{"compound": "Al3InP3As", "space_group": "P3m1, #156", "method": "MACE-MPA-0 (machine-learned potential)", "volume [Å³ per atom]": 23}
{"compound": "alpha-germanium(II) selenide", "method": "rev-vdW-DF2", "volume [Å³ per atom]": 24, "measured": "volume = 22.91 Å³/atom (diffraction)"}
{"compound": "Fe3LaSr2O9", "space_group": "P-3m1, #164", "method": "CHGNet 0.3.0 (machine-learned potential)", "volume [Å³ per atom]": 12}
{"compound": "Ag2TlNbO4", "space_group": "I-42m", "method": "LDA", "volume [Å³ per atom]": 15}
{"compound": "Al2W3Ti3C4", "space_group": "P3m1, #156", "method": "GGA-PBEsol", "volume [Å³ per atom]": 12}
{"compound": "OsRu3Te4Se4", "space_group": "C2/m, #12", "system": "+1.5% strain applied along the [100] axis", "method": "r²SCAN", "volume [Å³ per atom]": 21}
{"compound": "BiScSrBaO6", "space_group": "R3, #146", "method": "GGA-PBEsol", "volume [Å³ per atom]": 14}
{"compound": "Nb3TaMo4", "space_group": "P4/mmm", "method": "GGA-PBEsol", "volume [Å³ per atom]": 16}
{"compound": "NiSeO3", "space_group": "Pnma", "system": "-4.5% biaxial strain in the (001) plane", "method": "MACE-MPA-0 (machine-learned potential)", "remark": "not the ground state", "volume [Å³ per atom]": 11}
{"compound": "AlMnB", "space_group": "C2/m, #12", "system": "ε_biax = +2.4% in the (001) plane", "method": "HISS", "volume [Å³ per atom]": 10}
{"compound": "Cu2ZnGeS2Te2", "space_group": "C2", "method": "GGA-PBEsol", "volume [Å³ per atom]": 22}
{"compound": "Nb3Ge2", "space_group": "P4/mbm", "method": "GGA-PBEsol", "volume [Å³ per atom]": 16}